Computed values

trigonal CdPb<sub>5</sub>SeTe<sub>5</sub> in P3m1 by PBEsol -> computed smallest direct gap 0.621 eV
monoclinic CO<sub>2</sub> in C2/c, under 6 GPa pressure by r2SCAN+D3(BJ) (remark: doubtful) -> lattice constant c 4.631 Å
Sn2ZrSSe5 in P3m1 by LAK (remark: doubtful: it includes the strain energy of another functional's geometry) -> formation energy -0.8 eV/atom
gamma-GeSe by LDA -> volume 22 Å³/atom; vs experimental value: GeSe (Pnma): volume 22.57 Å³/atom (diffraction)
tetragonal U<sub>4</sub>Te<sub>3</sub>O<sub>4</sub> in I4/mmm by r2SCAN (remark: doubtful) -> computed band gap 0.0 eV
orthorhombic HfTe<sub>3</sub>Se in Ama2 by SevenNet-l3i5 (machine-learned potential) -> volume 31 Å³/atom
orthorhombic Nb<sub>2</sub>Zr<sub>2</sub>CN<sub>3</sub> in Imm2 by SevenNet-l3i5 (machine-learned potential) -> volume 12 Å³/atom
monoclinic BiBaPS<sub>4</sub> in C2/m, at the lattice parameters of BaBiBS<sub>4</sub> by LDA -> density of states within about 0.4 eV of the Fermi level 0.225 states/eV per atom
cubic CrCl<sub>3</sub> in Pm-3m by LDA+SOC -> density of states within about 0.2 eV of the Fermi level 1.495 states/eV per atom, largest spin moment on one atom 3.814 μB, largest orbital moment on one atom, in size 0.067 μB; vs experimental value: CrCl3 (vacancy-ordered CdCl2 type): ordered moment 3 μB (for Cr)
orthorhombic Mn<sub>2</sub>WB<sub>4</sub> in Immm, +4.5% (010) biaxial strain by LDA -> density of states within about 0.2 eV of the Fermi level 0.435 states/eV per atom, spin polarisation near the Fermi level -16.80 %, largest spin moment on one atom 1.690 μB
tetragonal Cu<sub>4</sub>Sc<sub>3</sub> in I4/mmm, -0.8% (001) biaxial strain by GAM -> density of states within about 0.2 eV of the Fermi level 0.832 states/eV per atom, spin polarisation near the Fermi level 13.75 %, largest spin moment on one atom 0.131 μB
monoclinic H<sub>4</sub>CdO<sub>2</sub>F<sub>2</sub> in C2/m by HSE06 -> computed smallest direct gap 5.793 eV
rhombohedral Ti<sub>2</sub>LiC in R-3m by PBEsol -> net magnetic moment 0.1 μB/atom
orthorhombic MoTi<sub>4</sub>GeSi<sub>2</sub> in Cmcm by HSE06 -> density of states within about 0.4 eV of the Fermi level 0.504 states/eV per atom
HT-TiPtGe in Pnma, +3% shear strain between [001] and [100] by PBEsol (remark: doubtful: the average over energy may be far from the value at the Fermi level itself, and can even change the other way) -> density of states within about 0.4 eV of the Fermi level 0.466 states/eV per atom
rhombohedral Rh<sub>3</sub>Li<sub>2</sub>NaS<sub>6</sub> in R-3, -0.8% uniaxial deformation along [0001] by PBEsol -> mean electron effective mass 0.38 m_e
Cd2Zn3S2Te3 in R3m, +1% biaxial strain in the (0001) plane by HSE06 -> computed band gap 1.0 eV
TiNi5As in P4/mmm by vdW-DF2 -> volume 14 Å³/atom
monoclinic ordered Ta<sub>0.5</sub>Nb<sub>0.5</sub>C in C2/m, C2/m site ordering by r2SCAN -> density 11.04 g/cm³, mean distance to the nearest neighbour 2.218 Å, lattice constant a 10.49 Å, lattice constant b 3.167 Å, lattice constant c 8.938 Å, β of the conventional cell 115.2 °
L10 AlTi, +1% uniaxial deformation along [001] by PBEsol -> density of states within about 0.2 eV of the Fermi level 0.918 states/eV per atom, mean Fermi velocity 3.676 10⁵ m/s, energy relative to the unstrained cell 0.664 meV/atom, uniaxial stress, positive in tension 1.184 GPa
monoclinic Au<sub>7</sub>Al in P2/m by LDA -> density of states within about 0.2 eV of the Fermi level 0.328 states/eV per atom
tetragonal Ni<sub>9</sub>CrSc<sub>2</sub> in P4/mmm, +0.5% uniaxial deformation along [001] by BEEF-vdW -> density of states within about 0.4 eV of the Fermi level 1.009 states/eV per atom, spin polarisation near the Fermi level 33.48 %, largest spin moment on one atom 1.731 μB, energy relative to the unstrained cell 0.153 meV/atom, uniaxial stress, positive in tension 0.708 GPa
cubic CoTaSi in F-43m, at the lattice parameters of WCoSi by WC -> net magnetic moment 0.0 μB/atom
tetragonal PbMg<sub>4</sub>P<sub>2</sub>As<sub>2</sub> in P4/mmm by r2SCAN (remark: doubtful: the average over energy may be far from the value at the Fermi level itself, and can even change the other way) -> density of states within about 0.2 eV of the Fermi level 0.606 states/eV per atom
hexagonal AlPd<sub>2</sub>Y in P6<sub>3</sub>/mmc, +2% (0001) biaxial strain by r2SCAN (remark: doubtful) -> energy relative to the unstrained cell 8.498 meV/atom
SnTeS4 in P2/m, +4.5% shear strain between [100] and [010] by MACE-MPA-0+D3(BJ) (machine-learned potential) -> energy relative to the unstrained cell 0.977 meV/atom, shear stress 0.296 GPa
orthorhombic PdMnP in Pmmn, up-up-down-down magnetic structure by LDA -> volume 12 Å³/atom
monoclinic SnCdCu<sub>2</sub>S<sub>3</sub>Se in Cc by r2SCAN+rVV10 (remark: doubtful: it includes the strain energy of another functional's geometry) -> energy relative to the Cm order with 67% unlike pairs 84.06 meV/atom
monoclinic MoCuSe<sub>3</sub>Te in Pm by rev-vdW-DF2 -> computed band gap 0.0 eV
cubic PbPo in F-43m by r2SCAN -> formation energy -0.1 eV/atom
Sn4S3Te in Amm2, +1.6% biaxial strain in the (100) plane by mBJ -> computed smallest direct gap 0.267 eV
rhombohedral Ti<sub>2</sub>Si<sub>5</sub>C<sub>7</sub> in R3m by HSE06 -> computed smallest direct gap 1.920 eV